With PBE, we obtain for ordered InP0.625As0.375 (Pm) (+1.6% [100] uniaxial strain) an a-axis lattice constant of 7.105 Å, a b of 8.498 Å, a c-axis lattice parameter of 7.368 Å, a density of 4.846 g/cc, an average distance from each atom to its closest neighbor of 2.600 Å and a shortest As–neighbor distance in the first coordination shell of 2.654 Å.

With PBEsol, we obtain for Cs2AuInBr6 (P4/mmm) an a-axis lattice constant of 5.424 Å, a c-axis lattice parameter of 11.12 Å, a density of 5.364 g/cc and an average distance from each atom to its closest neighbor of 2.912 Å.

With PBE, we obtain for Pb2SnTi3O9 (P4/mmm) (under 4 GPa pressure) an a-axis lattice constant of 3.933 Å, a c-axis lattice parameter of 11.80 Å, a density of 7.470 g/cc, an average distance from each atom to its closest neighbor of 2.126 Å, a shortest Sn–neighbor distance in the first coordination shell of 2.764 Å and a maximum distance from Sn to its first-shell neighbors of 2.781 Å.

With PBEsol, we obtain for MnFeGe (P6_3/mmc) (biaxially strained by +0.5% in the (0001) plane) an a-axis lattice constant of 4.063 Å, a c-axis lattice parameter of 4.941 Å, a density of 8.625 g/cc, an average distance from each atom to its closest neighbor of 2.387 Å, a shortest Fe–neighbor distance in the first coordination shell of 2.346 Å and a maximum distance from Fe to its first-shell neighbors of 2.651 Å. Experiment gives unstrained MnFeGe (MnGeNi type, hexagonal, P63/mmc) a = 4.104, c = 5.223 Å.

Calculations on a 2D sheet of cadmium oxide (CdO) with PBE yield an a-axis lattice constant of 4.479 Å, an average distance from each atom to its closest neighbor of 2.243 Å, a vertical distance between the top and bottom atoms of 0.231 Å, a shortest Cd–neighbor distance in the first coordination shell of 2.243 Å and a maximum distance from Cd to its first-shell neighbors of 2.243 Å.

With PBEsol, we obtain for IGZO (InGaZnO4) (R3m) (-1.5% [0001] uniaxial strain) an a-axis lattice constant of 3.335 Å, a c-axis lattice parameter of 25.41 Å, a density of 6.391 g/cc, an average distance from each atom to its closest neighbor of 1.979 Å, a shortest In–neighbor distance in the first coordination shell of 2.187 Å and a maximum distance from In to its first-shell neighbors of 2.195 Å. In experiments on InGaZnO4 (amorphous), the density is 5.9 g/cm³ (film, X-ray reflectivity).

Calculations on Ta3Mo2CrN6 (P3m1) with PBEsol yield an a-axis lattice constant of 2.852 Å, a c-axis lattice parameter of 16.90 Å, a density of 12.14 g/cc and an average distance from each atom to its closest neighbor of 2.152 Å.

With PBEsol, we obtain for La4FeCuO8 (Cmmm) (+1.6% biaxial strain in the (010) plane) an a-axis lattice constant of 5.706 Å, a b of 12.37 Å, a c-axis lattice parameter of 5.707 Å, a density of 6.622 g/cc, an average distance from each atom to its closest neighbor of 2.183 Å and a shortest Fe–neighbor distance in the first coordination shell of 1.897 Å.

With r2SCAN, we obtain for MgCd2Se3 (P21) (-0.5% uniaxial strain along [010]) an a-axis lattice constant of 4.313 Å, a b of 7.003 Å, a c-axis lattice parameter of 11.30 Å, a density of 4.816 g/cc, an average distance from each atom to its closest neighbor of 2.599 Å and a shortest Cd–neighbor distance in the first coordination shell of 2.651 Å.

Calculations on Fe5Co3 (Cmmm) (-1.5% biaxial strain in the (001) plane) with PBE yield an a-axis lattice constant of 2.788 Å, a b of 3.976 Å, a c-axis lattice parameter of 16.22 Å, a density of 8.425 g/cc, an average distance from each atom to its closest neighbor of 2.428 Å and a shortest Fe–neighbor distance in the first coordination shell of 2.428 Å.

With PBE, we obtain for ZrRuN2 (R-3m) (biaxially strained by -2% in the (0001) plane) an a-axis lattice constant of 3.251 Å, a c-axis lattice parameter of 13.68 Å, a density of 8.761 g/cc, an average distance from each atom to its closest neighbor of 2.176 Å, a shortest N–neighbor distance in the first coordination shell of 2.154 Å and a maximum distance from N to its first-shell neighbors of 2.241 Å.

With PBEsol, we obtain for niobium phosphide (NbP) (I4_1md) (-2% [110] uniaxial strain) an a-axis lattice constant of 3.285 Å, a c-axis lattice parameter of 11.41 Å, a density of 6.684 g/cc, an average distance from each atom to its closest neighbor of 2.490 Å, a shortest P–neighbor distance in the first coordination shell of 2.490 Å and a maximum distance from P to its first-shell neighbors of 2.531 Å. In experiments on unstrained NbP (NbAs type, I41md), a = 3.33, c = 11.38 Å. In experiments on unstrained NbP (β, I41md), the density is 6.54 g/cm³ (X-ray).

Calculations on CuGaAl (Fmmm) (biaxially strained by -1.5% in the (001) plane) with PBEsol yield an a-axis lattice constant of 4.798 Å, a b of 8.372 Å, a c-axis lattice parameter of 8.616 Å, a density of 6.152 g/cc, an average distance from each atom to its closest neighbor of 2.509 Å and a shortest Ga–neighbor distance in the first coordination shell of 2.553 Å.

With PBE, we obtain for CaMn2PAs (P3m1) (under 4 GPa pressure) an a-axis lattice constant of 3.967 Å, a c-axis lattice parameter of 6.727 Å, a density of 4.634 g/cc and an average distance from each atom to its closest neighbor of 2.441 Å.

With PBEsol, we obtain for Ta2NbWO8 (Imm2) (biaxially strained by -1.6% in the (001) plane) an a-axis lattice constant of 6.842 Å, a b of 6.845 Å, a c-axis lattice parameter of 5.858 Å, a density of 9.282 g/cc, an average distance from each atom to its closest neighbor of 1.976 Å and a shortest O–neighbor distance in the first coordination shell of 1.918 Å.

With PBE, we obtain for MoMnP2 (P-3m1) an a-axis lattice constant of 3.229 Å, a c-axis lattice parameter of 6.006 Å, a density of 6.517 g/cc and an average distance from each atom to its closest neighbor of 2.358 Å.

With PBEsol, we obtain for ordered In0.25Al0.75P0.5As0.5 (Pmm2) (biaxially strained by +3% in the (010) plane) an a-axis lattice constant of 4.126 Å, a b of 3.948 Å, a c-axis lattice parameter of 11.68 Å, a density of 3.557 g/cc, an average distance from each atom to its closest neighbor of 2.458 Å and a shortest Al–neighbor distance in the first coordination shell of 2.416 Å.

With PBEsol, we obtain for Al3PAs2 (Imm2) an a-axis lattice constant of 3.965 Å, a b of 11.89 Å, a c-axis lattice parameter of 5.607 Å, a density of 3.288 g/cc and an average distance from each atom to its closest neighbor of 2.400 Å.

With PBE, we obtain for Cd4Hg2SSe5 (P3m1) (+0.8% biaxial strain in the (11-20) plane) an a-axis lattice constant of 4.378 Å, a c-axis lattice parameter of 21.57 Å, a density of 5.976 g/cc, an average distance from each atom to its closest neighbor of 2.667 Å, a shortest Cd–neighbor distance in the first coordination shell of 2.623 Å and a maximum distance from Cd to its first-shell neighbors of 2.701 Å.

With PBE, we obtain for 4H-SiC (P63mc) (+1% uniaxial strain along [0001]) an a-axis lattice constant of 3.092 Å, a c-axis lattice parameter of 10.23 Å, a density of 3.145 g/cc, an average distance from each atom to its closest neighbor of 1.897 Å, a shortest C–neighbor distance in the first coordination shell of 1.896 Å and a maximum distance from C to its first-shell neighbors of 1.919 Å. Experiment gives unstrained SiC (4-layer polytype, P63mc) a density of 3.2 g/cm³ (ceramic, sintered, mixed 4H/6H, powder with 1.69 wt% O). Experiment gives unstrained SiC (4H, P63mc) a = 3.07 Å.

Calculations on InGa2Al2Sb5 (Cm) (+1.6% biaxial strain in the (010) plane) with PBE yield an a-axis lattice constant of 15.01 Å, a b of 4.421 Å, a c-axis lattice parameter of 11.09 Å, a density of 4.754 g/cc, an average distance from each atom to its closest neighbor of 2.729 Å and a shortest Ga–neighbor distance in the first coordination shell of 2.713 Å.

With PBEsol, we obtain for δ-Ni5Ga3 an a-axis lattice constant of 6.666 Å, a b of 7.423 Å, a c-axis lattice parameter of 3.695 Å, a density of 9.129 g/cc, an average distance from each atom to its closest neighbor of 2.435 Å and a shortest Ni–neighbor distance in the first coordination shell of 2.379 Å. Experiment gives it a = 6.72, b = 7.53, c = 3.77 Å (diffraction, on the paper's own axes).

With PBEsol, we obtain for Ti5W3C4 (R3m) (biaxially strained by -1% in the (0001) plane) an a-axis lattice constant of 2.984 Å, a c-axis lattice parameter of 57.94 Å, a density of 9.355 g/cc, an average distance from each atom to its closest neighbor of 2.086 Å, a shortest Ti–neighbor distance in the first coordination shell of 2.059 Å and a maximum distance from Ti to its first-shell neighbors of 2.092 Å.

With PBEsol, we obtain for Hf2ZrSi3N8 (P1) (-1% biaxial strain in the (010) plane) an a-axis lattice constant of 5.665 Å, a b of 5.748 Å, a c-axis lattice parameter of 5.693 Å, a density of 6.716 g/cc, an average distance from each atom to its closest neighbor of 1.803 Å and a shortest Zr–neighbor distance in the first coordination shell of 1.978 Å.

Calculations on CdHgSeTe (R3m) with PBE yield an a-axis lattice constant of 4.553 Å, a c-axis lattice parameter of 22.28 Å, a density of 6.471 g/cc and an average distance from each atom to its closest neighbor of 2.752 Å.

Calculations on K2AgFeF6 (Fm-3m) (+2% [111] uniaxial strain) with PBE (remark: not the ground state) yield an a-axis lattice constant of 8.741 Å, a density of 3.541 g/cc, an average distance from each atom to its closest neighbor of 2.229 Å, a shortest Ag–neighbor distance in the first coordination shell of 2.400 Å, a maximum distance from Ag to its first-shell neighbors of 2.400 Å and an avg. transverse strain ε_T of -0.944 %.

With PBEsol, we obtain for SnSi5C6 (R3) an a-axis lattice constant of 5.466 Å, a c-axis lattice parameter of 15.53 Å, a density of 4.106 g/cc, an average distance from each atom to its closest neighbor of 1.905 Å, a shortest Sn–neighbor distance in the first coordination shell of 2.109 Å and a maximum distance from Sn to its first-shell neighbors of 2.116 Å.

With r2SCAN, we obtain for In2AlAsSb2 (Imm2) an a-axis lattice constant of 4.414 Å, a b of 13.34 Å, a c-axis lattice parameter of 6.255 Å, a density of 5.185 g/cc, an average distance from each atom to its closest neighbor of 2.623 Å and a shortest Al–neighbor distance in the first coordination shell of 2.547 Å.

Calculations on Ta3N5 (Cmcm) (+0.8% biaxial strain in the (001) plane) with PBE yield an a-axis lattice constant of 3.937 Å, a b of 10.39 Å, a c-axis lattice parameter of 10.28 Å, a density of 9.671 g/cc, an average distance from each atom to its closest neighbor of 2.019 Å and a shortest N–neighbor distance in the first coordination shell of 1.969 Å. Experimentally, Ta3N5 (Cmcm) has a = 3.893, b = 10.264, c = 10.264 Å (diffraction, on the paper's own axes). Experimentally, unstrained Ta3N5 (Cmcm) has a density of 9.85 g/cm³.

Calculations on Cd6ZnSTe6 (Cm) with PBEsol yield an a-axis lattice constant of 14.85 Å, a b of 4.479 Å, a c-axis lattice parameter of 13.43 Å, a density of 5.746 g/cc, an average distance from each atom to its closest neighbor of 2.679 Å and an interaxial angle β in the conventional cell of 95.75 degrees.

With PBEsol, we obtain for delta-MoN (P63mc) an a-axis lattice constant of 5.681 Å, a c-axis lattice parameter of 5.631 Å, a density of 9.280 g/cc, an average distance from each atom to its closest neighbor of 2.134 Å and a minimum distance from Mo to any other atom of 2.121 Å. Experiment gives it a = 5.725, c = 5.608 Å (hexagonal, N superlattice). Experiment gives MoN (hexagonal) a density of 9.18 g/cm³ (theoretical (full) density).

Calculations on Nd2CoO4 (Fmmm) with PBEsol (remark: not the ground state) yield an a-axis lattice constant of 5.214 Å, a b of 5.274 Å, a c-axis lattice parameter of 12.28 Å, a density of 8.092 g/cc and an average distance from each atom to its closest neighbor of 2.066 Å.